DFT results

Q: What does r²SCAN give for Pt [Fm-3m]?
A: The bulk modulus B is 273 GPa.
In experiments on Pt (Fm-3m), the bulk modulus is 276.4 GPa (300 K, isothermal, reduced from shock-wave data).

Task: estimate the SevenNet-l3i5 (machine-learned potential) result for Mn3FeNi12 [P4/mmm, #123] (+3% biaxial strain in the (001) plane).
Answer: atomic volume 11.4 Å³/atom

Q: What does r²SCAN give for Fe3RhN [Pm-3m] (+0.8% biaxial strain in the (111) plane) (remark: doubtful)?
A: The elastic strain energy is -0.315 meV atom⁻¹ and the average in-plane stress (tensile positive) is -0.700 GPa.

Task: estimate the PBEsol result for CuAu-type InGaAs2 (+3% uniaxial strain along [110], other dimensions held).
Answer: lowest zone-center optical phonon frequency (negative if imaginary) 60.10 cm-1

Task: estimate the HSE06@PBE result for CdSO3 [P2_1/m, #11].
Answer: computed band gap 3.92 eV

Q: What does vdW-DF-C09 give for VS2 [P-3m1, #164]?
A: The density of states N(E) averaged over approximately E_F ± 0.2 eV is 0.697 states/eV per atom, the average Fermi velocity is 3.349 10⁵ m/s, the arithmetic mean of the Voigt and Reuss shear moduli is 43.39 GPa, the E_Hill is 103.8 GPa, the elastic stiffness constant C11 is 194.9 GPa and the elastic stiffness constant C12 is 32.90 GPa.

Q: What does AM05 give for PbCuO2 [P4/mmm]?
A: The formation energy is -0.79 eV per atom.

Q: What does r²SCAN give for Ta3NbN4 [Cm]?
A: The density of states N(E) averaged over approximately E_F ± 0.4 eV is 0.149 states/eV per atom.

Task: estimate the PET-MAD-S 1.6+D3(BJ) (machine-learned potential) result for ZrSSe [P3m1, #156].
Answer: atomic volume 24.0 Å³/atom

Q: What does PBEsol give for Zn3CdTe4 [P-43m, #215]?
A: The computed smallest direct gap is 1.045 eV.

Task: estimate the revPBE result for NiAl2 [P-3m1].
Answer: computed band gap 0.00 eV

Task: estimate the vdW-DF-cx result for Ag2PbO2 [C2/c, #15] (+3% biaxial strain in the (001) plane).
Answer: computed smallest direct gap 1.265 eV

Q: What does PBEsol give for KBiHf2O6 [P4/mmm] (remark: doubtful)?
A: The atomic volume is 13.8 Å³/atom.

Task: estimate the SCAN result for LiBiHf2O6 [I-42m] (at 16 GPa).
Answer: computed smallest direct gap 2.632 eV

Q: What does SevenNet-l3i5 (machine-learned potential) give for HfTi3VN5 [R3m, #160]?
A: The bulk modulus B is 276 GPa.

Q: What does HSE06 give for In3PAs2 [P3m1]?
A: The computed band gap is 0.43 eV.
Experiment gives In3PAs2 (alloy, F-43m) a band gap of 0.7 eV (0 K, transmission edge and photoluminescence).

Q: What does PBEsol give for Zr3GeO8 [I-42m, #121] (+0.8% biaxial strain in the (001) plane)?
A: The unit-cell edge length a is 5.043 Å, the unit-cell edge length c is 10.37 Å, the density ρ is 5.971 g/cc, the mean nearest-neighbour distance is 1.953 Å, the d_min(O–first shell) is 1.790 Å and the maximum first-shell bond length around oxygen is 2.163 Å.
In the lab, unstrained Zr3GeO8 (I-42m) shows a = 5.005, c = 10.55 Å (neutron diffraction).

Task: estimate the LDA result for Cs2Sn2Cl3Br3 [P4mm] (+1.6% biaxial strain in the (110) plane).
Answer: computed band gap 0.90 eV
When unstrained CsSnCl1.5Br1.5 (alloy, Pm-3m) is measured, the band gap is 2.26 eV (diffuse reflectance).

Task: estimate the PBEsol result for La2MnTi3O10 [I-4m2, #119].
Answer: formation energy -3.12 eV per atom

Q: What does HSE06@PBE give for pyrite-type CdS2 (+2% uniaxial strain along [111])?
A: The computed band gap is 2.06 eV.

Task: estimate the PBE+D3 result for Cu2AlGaS4 [I-4, #82] (-3% biaxial strain in the (001) plane).
Answer: electron effective mass m* 0.18 mₑ

Q: What does r²SCAN give for hexagonal WC?
A: The density of states N(E) averaged over approximately E_F ± 0.2 eV is 0.129 states/eV per atom.

Task: estimate the r²SCAN result for Na2ZnSiO4 [Pc, #7] (+2.4% biaxial strain in the (001) plane).
Answer: electron effective mass m* 0.43 mₑ

Task: estimate the PET-OMat-S (machine-learned potential) result for CdHgBe2S4 [P3m1] (+0.75% uniaxial strain along [0001]).
Answer: atomic volume 20.1 Å³/atom